DFT results

Experimentally, Ca3Zn3Te2O12 (Ia-3d) has a volume of 12.60 Å³/atom (diffraction). When Ca₃Zn₃Te₂O₁₂ garnet is calculated with r2SCAN meta-GGA, the volume is 12.4 Å³ per atom.
When Rb₂CePmS₄ (P2/m) is calculated with r2SCAN+rVV10, the volume is 29.1 Å³ per atom.